DFT results

OFR2 run on AsPO4 (Cmcm) finished: volume = 13 Å³/atom; vs experiment: AsPO4 (Pnma): volume 12.71 Å³/atom (diffraction)
HISS run on Cs2K2Cd4As3P (Cm) finished: volume = 32 Å³/atom
HSE06+D3 run on HISeZr (No. 8) finished: volume = 21 Å³/atom
r²SCAN+rVV10 run on VNiC (P-62m) finished: volume = 9 Å³/atom